DFT results

crystal; space group; system; expt.; theory; remark; result
MgAl3B8; Pmmm, orthorhombic; neutral Al vacancy (V_{Al}) (site 2 of 2), 48-atom cell, μ_i = μ_i(pure element); -; PBEsol; doubtful; defect formation enthalpy ΔH_f 1.04 eV
SnGe2; P3m1, trigonal; (11-20)-oriented surface, 8.5 Å slab, dangling bonds saturated with H; -; r2SCAN; -; calculated VBM–CBM gap 1.00 eV
CsCl-type ruthenium monoaluminide; -; -; volume 13.39 Å³/atom (diffraction); AM05; -; cell volume per atom 13.1 Å³ per atom
MgCdSSe; P3m1, trigonal; (11-20)-oriented surface, film thickness 12.5 Å; -; revPBE; -; CBM depth below vacuum 3.78 eV
ordered Hf0.5Ti0.5O2; P21212, orthorhombic; (0 1 0)-oriented surface, film thickness 10.1 Å; -; PET-OMat-S (machine-learned potential); -; surface energy γ 1.08 J/m²
WVS3Se; P3m1; neutral Se vacancy, 24-atom cell, from the pure elements; -; LDA; doubtful: it includes the strain energy of another functional's geometry; defect formation enthalpy ΔH_f 2.90 eV
ferroelectric orthorhombic hafnium(IV) oxide; -; (1 0 0)-oriented surface, film thickness 7.8 Å; -; SevenNet-l3i5 (machine-learned potential); -; surface energy γ 1.09 J/m²
ordered ZnSe0.5Te0.5; P3m1, trigonal; -; ZnSe0.5Te0.5 (alloy, F-43m): band gap 2.3 eV; PBE+D3(BJ); -; calculated VBM–CBM gap 0.44 eV
ordered Sn0.375Si0.625; Cmm2, orthorhombic; -; -; r2SCAN; -; "unit cell dimension a 8.216 Å; b 8.296 Å; lattice parameter c 5.894 Å"
Ag2S; Cmcm; Sb substituting for S, 1 in 8; -; MACE-MPA-0 (machine-learned potential); -; substitutional energy 0.78 eV
PtCoCu6; P4/mmm, tetragonal; -; -; revPBE; -; maximum local spin moment 1.560 Bohr magnetons
Ni2MnGa; -; thin film exposing the (100) face, ~8 Å thick ({110} of the parent tetragonal lattice), outermost Mn replaced by Sc; -; r2SCAN; -; vacuum work function 3.89 eV
RhCu2Al2; R3m, rhombohedral; Si substitutional on Al (Si_{Al}) (next to 6 Al, 3 Cu and 3 Rh), doped with 12.5% silicon; -; r2SCAN; -; mean density of states in a window of roughly ±0.4 eV centred on E_F 0.442 states/eV per atom
ordered Ta0.5Nb1.5O5; Cm, monoclinic; -; -; SevenNet-l3i5 (machine-learned potential); -; cell volume per atom 14.4 Å³ per atom
Pd3AgCu2Sn2; Pm; -; -; TPSS; -; mean density of states in a window of roughly ±0.4 eV centred on E_F 0.375 states/eV per atom
Si3CGe2; Imm2, orthorhombic; (1 0 0)-oriented surface, film thickness 3.6 Å; -; PBE; -; VBM depth below vacuum 5.00 eV
ordered Zr0.5Ti0.5Te2; -; Nb substitutional on Zr (Nb_{Zr}) in a sheet, doped with 25% niobium; -; PBEsol; -; mean density of states in a window of roughly ±0.4 eV centred on E_F 0.487 states/eV per atom
Mg4GeSiO8; P3m1, trigonal; neutral Mg vacancy (V_{Mg}) (site 1 of 2), 28-site supercell; -; PBE; -; "mean outward NN displacement Δr around the defect 0.142 Å; greatest distance moved by any host atom 0.170 Å"
ordered Hf0.25Ti0.75O2; Immm, orthorhombic; -; -; r2SCAN; -; "unit cell dimension a 6.054 Å; b 6.560 Å; lattice parameter c 6.609 Å; mass density 5.694 g/cm^3; mean nearest-neighbour (NN) spacing 1.965 Å; average distance from Ti to its 6 nearest neighbors 1.972 Å"
Ta4ZnNiSe10; -; 2D sheet; -; PBE; -; "mean nearest-neighbour (NN) spacing 2.462 Å; height difference Δz between the highest and lowest atoms 4.532 Å; unit cell dimension a 3.560 Å; b 15.68 Å; average distance from Ni to its 4 nearest neighbors 2.369 Å; average distance from Zn to its 4 nearest neighbors 2.419 Å"
B20 manganese monogermanide; -; (0 0 1)-oriented surface, film thickness 4.7 Å; -; PBEsol; doubtful; mean density of states in a window of roughly ±0.2 eV centred on E_F 0.592 states/eV per atom
ZrTi2C; P63/mmc, hexagonal; -; -; PBEsol; -; mean density of states in a window of roughly ±0.2 eV centred on E_F 0.661 states/eV per atom
wurtzite carborundum; -; neutral C vacancy (V_{C}), Si-rich environment, 36 atoms per supercell; -; PET-OMat-S (machine-learned potential); -; defect formation enthalpy ΔH_f 3.26 eV
epsilon-Cu3Sn; Pmmn, orthorhombic; -; -; WC; -; mean density of states in a window of roughly ±0.2 eV centred on E_F 0.261 states/eV per atom
ZrSnS2Se2; -; neutral S vacancy (V_{S}) in a sheet, 36-atom cell, μ_i = μ_i(pure element); -; PET-OMat-S (machine-learned potential); -; defect formation enthalpy ΔH_f 0.79 eV
Hf2SSe2Te; -; sheet; -; r2SCAN; -; "unit cell dimension a 3.794 Å; b 6.558 Å; height difference Δz between the highest and lowest atoms 3.358 Å"
HfZrGeSi3N8; Pm, monoclinic; -; -; PBEsol; -; "mass density 5.146 g/cm^3; mean nearest-neighbour (NN) spacing 1.808 Å; unit cell dimension a 7.772 Å; b 3.100 Å; lattice parameter c 7.897 Å; ∠(a, c) of the conventional cell 114.0 deg"
In2ScGaAl2N6; Cm; -; -; LAK; -; calculated VBM–CBM gap 2.23 eV
HfSSe; P3m1, trigonal; 2D sheet, 4 ML; -; PET-OMat-S+D3(BJ) (machine-learned potential); -; cleaving energy 0.43 J/m²
HfCd; P4/nmm, tetragonal; (1 1 0)-oriented surface, film thickness 8.6 Å; -; WC; doubtful: it includes the strain energy of another functional's geometry; surface energy γ 1.56 J/m²
Zr4MoC5; R-3m; neutral C vacancy (site 3 of 3), 30-atom cell; -; PBE; -; mean density of states in a window of roughly ±0.4 eV centred on E_F 0.240 states/eV per atom
TiGa3; Pm-3m; (111) surface, 11.4 Å film; bulk TiGa3 (tetragonal, I4/mmm): band gap 0 eV (a metal, no gap); r2SCAN; -; calculated VBM–CBM gap 0.00 eV